Simulation summary

We ran r²SCAN+rVV10 on MnS6F2 (space group C2/m) (AFM stacking of FM (110) layers) and found that its volume per atom is 18.2 Å3/atom.
We ran DFT-PBEsol on Al4Cu4La3 (space group I-43m) and found that its calculated VBM–CBM gap is 0.00 eV.
When V3MoS4Se4 (space group P3m1) is calculated with SCAN+rVV10 (remark: doubtful: it includes the strain energy of another functional's geometry), the enthalpy of formation is -0.83 eV per atom.
When Cu3Au-type Ni3Sn is calculated with DFT-PBEsol, the calculated VBM–CBM gap is 0.00 eV. Experimentally, Ni3Sn (P63/mmc) has a band gap of 0 eV (a metal, no gap).
We ran DFT-r2SCAN on BaTiSe3 (space group P63/mmc) (-2% uniaxial strain along [0001]) and found that its strain energy E_s is 3.275 meV atom⁻¹ and its σ (uniaxial, tension positive) is -1.813 GPa.
We ran DFT (LDA) on RhCaAs (space group P42/mmc) and found that its calculated VBM–CBM gap is 0.00 eV.
When ordered AgIn0.5Ga0.5O2 (space group P-31m) is calculated with DFT-r2SCAN, the calculated VBM–CBM gap is 0.87 eV.
When Mg5OSe4 (space group Immm) is calculated with TASK, the direction-averaged hole mass m_h (harmonic mean) is 0.531 m₀.
We ran PET-OMat-S (machine-learned potential) on Ni2Cu (space group P-3m1) (+1.5% biaxial strain in the (0001) plane, other dimensions held) and found that its strain energy E_s is 6.548 meV atom⁻¹ and its average in-plane stress (tensile positive) is 6.008 GPa.
When Pt2PdTa3 (space group P4/mmm) is calculated with rVV10, the mean density of states in a window of roughly ±0.2 eV centred on E_F is 0.652 states/eV per atom.
When AlMo7 (space group Fm-3m) is calculated with DFT-r2SCAN, the volume per atom is 15.7 Å3/atom.
We ran HLE17 on Ba2BiNbO6 (space group R3) and found that its calculated E_g^dir is 3.121 eV. In experiments on Ba2BiNbO6 (double perovskite, R-3), the smallest direct gap is 3.24 eV (film, UV-vis transmission and reflection).
When TaW5 (space group P4/mmm) (biaxially strained by +2% in the (001) plane) is calculated with SG4, the volume per atom is 16.4 Å3/atom.
When Al2CoRh (space group Fm-3m) is calculated with DFT-r2SCAN, the ρ is 7.281 g/cm3, the mean NN distance is 2.519 Å, the a-axis length is 5.817 Å and the ⟨d_NN⟩ (Co site, 8-fold coordination) is 2.519 Å.
We ran DFT-PBEsol on RhV4Nb (space group F-43m) and found that its mean density of states in a window of roughly ±0.2 eV centred on E_F is 1.257 states/eV per atom, its G_VRH is 71.86 GPa, its polycrystalline Young's modulus (Hill) is 193.2 GPa, its elastic constant C11 is 295.1 GPa, its elastic constant C12 is 162.0 GPa and its elastic constant C44 is 75.63 GPa.
When PbHgS (space group P3m1) (using the HgGeS cell parameters) is calculated with rev-vdW-DF2, the reflectance R at λ = 589 nm is 41.20 %, the index of refraction n for 589 nm light is 4.029, the k at 589 nm is 1.456, the index of refraction n for 193 nm light is 1.494 and the k at 193 nm is 2.132.